Simulation summary

r²SCAN gives Hf2RhAu3 (P4mm) (-0.5% uniaxial strain along [110]) an a of 3.495 Å, a unit-cell parameter c of 8.707 Å, a ρ_calc of 16.41 g/cm3, an average nearest-neighbour interatomic distance of 2.818 Å, a shortest Au–X distance (X in the first shell) of 2.802 Å and a maximum first-shell bond length around gold of 3.036 Å.

optPBE-vdW predicts that Ir₅Mn (P2/m, monoclinic) has a magnetization M of 0.30 μB per atom.

HSE gives ThCdK₂S₄ (P2/m, monoclinic) a reciprocal of the direction-averaged inverse hole effective mass of 0.786 m₀.

HISS predicts that In₂ZnSe₄ (P4̄2m, tetragonal) (under biaxial strain of -1% in the (001) plane) has a calculated direct band gap of 2.307 eV, an elastic strain energy of 0.988 meV per atom and an average in-plane stress (tensile positive) of -0.606 GPa. In the lab, unstrained In2ZnSe4 (alloy, I-42m) shows a smallest direct gap of 1.82 eV.

r²SCAN predicts that Al₃BP₄ (R3m, rhombohedral) has a volume of 18.3 Å³/atom.

evGW@r2SCAN predicts that AlGa₃Sb₂As₂ (Amm2, orthorhombic) has a calculated energy band gap of 0.92 eV.

HSE gives TiZrMg₂N₄ (P2/m, monoclinic) an E_form of -1.43 eV per atom.

r²SCAN predicts that TiAl6 (C2/m) has a calculated energy band gap of 0.00 eV.

r²SCAN gives Sn₂ZnBeAs₄ (I4̄, tetragonal) (remark: doubtful) an isotropic average of the lattice thermal conductivity tensor at 300 K of 18.08 W/m·K, a lattice thermal conductivity κ_⊥ (normal to c) at 300 K of 18.54 W/m·K, a κ_ph ∥ c at 300 K of 17.17 W/m·K and an average lattice thermal conductivity of the isotopically pure crystal at 300 K of 19.11 W/m·K.

r²SCAN predicts that CaSb₂HfO₆ (R3, rhombohedral) (remark: doubtful) has a K_0 of 67 GPa.

TM predicts that Hg₂Pb₃SeTe₄ (R3̄m, rhombohedral) has an E_form of -0.25 eV per atom.

OFR2 predicts that Pd₈Mo (I4/mmm, tetragonal) has a calculated energy band gap of 0.00 eV.

PET-OMat-S (machine-learned potential) predicts that Ru₂YP₂ (I4/mmm, tetragonal) ([100]–[001] shear strain: +2.25%) (remark: without LO-TO splitting) has a highest phonon wavenumber at q = 0 (without LO–TO splitting) of 406 cm^-1.

r²SCAN gives beta-Ga₂O₃ (C2/m, monoclinic) (-4.5% (001) biaxial strain, out-of-plane dimension fixed) an average nearest-neighbour interatomic distance of 1.829 Å, a shortest Ga–X distance (X in the first shell) of 1.810 Å and a maximum first-shell bond length around gallium of 1.997 Å.

r²SCAN gives Cu2Al3 (P-3m1) (+2% uniaxial strain along [11-20], other dimensions held) a mean density of states in a window of roughly ±0.2 eV centred on E_F of 0.223 states/eV per atom, an elastic strain energy of 3.810 meV per atom and a stress along the uniaxial loading direction (positive for tension) of 3.991 GPa.

rigid-ion Morse (force field) predicts that ZnCa₃O₄ (I4/mmm, tetragonal) (remark: without LO-TO splitting) has a highest phonon wavenumber at q = 0 (without LO–TO splitting) of 599 cm^-1.

PET-MAD-S 1.6 (machine-learned potential) gives PtCuW₂ (P4/mmm, tetragonal) an E_form of 0.09 eV per atom.

GGA-PBEsol gives TiPbF₆ (Fm3̄m, cubic) (uniaxial [001] strain of +3%) a calculated direct band gap of 4.013 eV.

r²SCAN gives Mg₂SrN₂ (P3̄m1, trigonal) (under biaxial strain of +2% in the (0001) plane) a wavenumber of the lowest-lying optical phonon at the Brillouin zone centre (negative if imaginary) of 139.1 cm^-1, an isotropic average of the lattice thermal conductivity tensor at 300 K of 9.052 W/m·K, a lattice thermal conductivity κ_⊥ (normal to c) at 300 K of 9.685 W/m·K, a κ_ph ∥ c at 300 K of 7.787 W/m·K and an average lattice thermal conductivity of the isotopically pure crystal at 300 K of 9.178 W/m·K.

vdW-DF3-opt1 predicts that HfZr3Pd2 (P4mm) has an E_form of -0.52 eV per atom.

HSE12s gives CuInY (I4mm, tetragonal) a volume of 21.4 Å³/atom.

GGA-PBEsol predicts that Al₃CuRu₂ (Cmmm, orthorhombic) has an electron-phonon resistivity at 300 K of 13.9 μΩ·cm.

GGA-PBEsol predicts that NbLi₃O₄ (I4/mmm, tetragonal) (pressure: 9 GPa) (remark: without LO-TO splitting) has a highest phonon wavenumber at q = 0 (without LO–TO splitting) of 707 cm^-1.

rVV10 predicts that SrCdAsI (R-3m) (+1% biaxial strain in the (0001) plane) has a wavenumber of the lowest-lying optical phonon at the Brillouin zone centre (negative if imaginary) of 26.42 cm^-1.